We ran r2SCAN on ZrPb2 [P21/m] and found that its volume is 25.4 Å³ per atom.
When CaIr2O6 [P-31m] is calculated with TASK, the density of states within about 0.2 eV of the Fermi level is 0.642 states/eV per atom, the spin polarisation near the Fermi level is 41.59 % and the largest spin moment on one atom is 0.645 μB.
When ScZr2 [I4/mmm] is calculated with r2SCAN (remark: doubtful), the resistivity from phonons at 300 K (in the basal plane) is 120.3 μΩ cm, the resistivity from phonons at 300 K (along c) is 141.7 μΩ cm, the electron-phonon coupling constant λ is 2.013 and the electrons' mean free path at 300 K is 1.042 nm.
When Si2C [I-4m2] (on the lattice of Ge2C) is calculated with HSE03+SOC, the theoretical band gap is 0.60 eV.
When ordered In0.8Ga0.2P [I-4] (-3% uniaxial strain along [100]) is calculated with HSE06, the lattice constant c is 5.883 Å, the density is 4.679 g/cm³, the mean distance to the nearest neighbour is 2.455 Å, the shortest distance from Ga to its first shell of neighbours is 2.372 Å, the longest distance from Ga to its first shell of neighbours is 2.380 Å and the mean transverse strain is 0.989 %.
When VCo3Ga2 [P4/mmm] is calculated with r2SCAN, the volume is 11.5 Å³ per atom.
We ran PBEsol on Cu4In [I4/m] and found that its volume is 13.2 Å³ per atom.
When Ni3In2Ge [P6/mmm] is calculated with HISS, the theoretical band gap is 0.00 eV.
When ordered Sc0.5Al0.5N [I4_1/amd] (at 8 GPa) is calculated with PBEsol, the volume is 9.6 Å³ per atom.
We ran r²SCAN+D3(BJ)-ATM on Ta5V [P4/mmm] and found that its density of states within about 0.2 eV of the Fermi level is 1.403 states/eV per atom.
When Ag2GeSiSe4 [Fmm2] is calculated with r2SCAN, the hole mass (harmonic mean over directions) is 0.572 m_e.
We ran PBEsol on CaGeF6 [R-3] and found that its static dielectric constant is 5.1.
We ran HSE06 on LaRhTe [F-43m] and found that its electron effective mass is 0.31 electron masses.
When MgGeN2 [I-42d] is calculated with B3PW91, the theoretical smallest direct gap is 4.306 eV. When MgGeN2 (Pna21) is measured, the band gap is 4.28 eV (film, optical transmittance).
When ScAl2In3Se6 [Cm] is calculated with PBEsol, the mean distance from Sc to its 6 nearest neighbours is 2.696 Å and the mean distance from Al to its 6 nearest neighbours is 2.573 Å.
When KRbLaSbSe4 [P2/m] is calculated with r2SCAN, the volume is 32.0 Å³ per atom.
When CaAsO2Cl [P2_1/m] is calculated with PBEsol, the formation energy is -2.06 eV per atom.
We ran PET-OMat-S (machine-learned potential) on NiAgAl2 [R3m] and found that its formation energy is -0.08 eV per atom.
We ran r²SCAN+D3(BJ) on Ag2LiAsTeSe3 [P1] (remark: doubtful: it includes the strain energy of another functional's geometry) and found that its formation energy is -0.29 eV per atom.
We ran r2SCAN on CsRbH4P2 [Pm] and found that its static dielectric constant is 6.5.
When CdAl2O4 [P-42m] is calculated with SevenNet-l3i5 (machine-learned potential), the lowest optical phonon at the zone centre (negative if imaginary) is 108.2 cm⁻¹.
We ran PBEsol on Ag3Si [Cmmm] (remark: doubtful) and found that its mean Fermi velocity is 9.334 10⁵ m/s.
When AgNa2LaI6 [R3] is calculated with PBEsol, the volume is 37.5 Å³ per atom.
When BaPdTe [I41md] is calculated with PBEsol, the elastic constant C33 is 118.6 GPa, the elastic constant C44 is 21.14 GPa, the Poisson's ratio (Hill average) is 0.317, the longitudinal speed of sound in a polycrystal is 3.598 km/s, the transverse speed of sound in a polycrystal is 1.862 km/s and the elastic Debye temperature is 203.6 K.
When HfAlC2 [P4/mmm] (-1.2% uniaxial strain along [001]) is calculated with PBEsol (remark: without LO-TO splitting), the highest zone-center phonon is 686 cm⁻¹.
When In3Al2Sb5 [R3m] is calculated with r2SCAN (remark: doubtful: two programs disagree under PBEsol), the lattice thermal conductivity along the c axis at 300 K is 7.950 W/(m K).
When Nb3MoAl2C2 [P3m1] is calculated with optB88-vdW, the density of states within about 0.2 eV of the Fermi level is 0.395 states/eV per atom.
We ran LDA on YOs [P6_3/mmc] (remark: without LO-TO splitting) and found that its highest zone-center phonon is 276 cm⁻¹.
We ran r²SCAN0 on Na2SnZrSe4 [P2/m] and found that its theoretical band gap is 0.95 eV.
When Fr2Cs3HBr4 [Cm] is calculated with PBEsol, the volume is 45.0 Å³ per atom.
When WTiMo2S8 [P-6m2] is calculated with vdW-DF2, the volume is 20.3 Å³ per atom.
When ordered In0.5Al0.5P [Pmn2_1] is calculated with HSE06, the theoretical smallest direct gap is 2.290 eV. When In0.5Al0.5P (alloy, F-43m) is measured, the smallest direct gap is 2.69 eV (film, 5 K).